First-principles data

ZrHfS$_4$, two-dimensional crystal
functional: DFT (r2SCAN)
a-axis length: 3.664 Å
lattice constant b: 6.349 Å
⟨d$_{NN}$⟩: 2.546 Å
geometric thickness (center to center of the outermost atoms): 2.872 Å

trigonal Cr$_5$P$_4$I$_4$ (#156), +3% biaxial strain in the (0001) plane
functional: DFT (PBEsol)
a-axis length: 7.501 Å
cell length c: 5.743 Å
crystallographic density D$_x$: 5.291 g/cm³
⟨d$_{NN}$⟩: 2.471 Å
shortest Cr nearest-neighbour distance: 2.333 Å
longest Cr–neighbour distance in the first coordination sphere: 2.756 Å

tetragonal Ni$_{12}$FeMn$_3$ (#123)
functional: DFT (LDA)
a-axis length: 3.454 Å
cell length c: 13.84 Å
crystallographic density D$_x$: 9.302 g/cm³
⟨d$_{NN}$⟩: 2.438 Å

hexagonal InCo$_6$Ge$_6$ (#191)
functional: DFT (PBE)
a-axis length: 5.115 Å
cell length c: 7.826 Å

rhombohedral Fe$_2$BiLaO$_6$ (#155)
functional: DFT (PBEsol)
a-axis length: 5.480 Å
cell length c: 13.03 Å
crystallographic density D$_x$: 8.165 g/cm³
⟨d$_{NN}$⟩: 2.037 Å

hexagonal MoFe$_2$ (#194)
functional: DFT (PBE)
remark: doubtful
a-axis length: 4.667 Å
cell length c: 7.793 Å
crystallographic density D$_x$: 9.384 g/cm³
⟨d$_{NN}$⟩: 2.445 Å
shortest Mo nearest-neighbour distance: 2.725 Å
longest Mo–neighbour distance in the first coordination sphere: 2.904 Å
experimental value: a = 4.755, c = 7.767 Å (hexagonal Laves)

orthorhombic AsSI (#62)
functional: r²SCAN+D3(BJ)
a-axis length: 8.508 Å
lattice constant b: 3.859 Å
cell length c: 10.03 Å
crystallographic density D$_x$: 4.717 g/cm³
⟨d$_{NN}$⟩: 2.484 Å
shortest As nearest-neighbour distance: 2.263 Å

monoclinic MnPS$_3$ (#12), +1.5% biaxial strain in the (001) plane
functional: rev-vdW-DF2
a-axis length: 6.083 Å
lattice constant b: 10.55 Å
cell length c: 6.665 Å
crystallographic density D$_x$: 2.963 g/cm³
⟨d$_{NN}$⟩: 2.159 Å
shortest S nearest-neighbour distance: 2.051 Å
experimental value: MnPS3 (C2/m): a = 6.083, b = 10.534, c = 6.801 Å (powder XRD refinement, on the paper's own axes)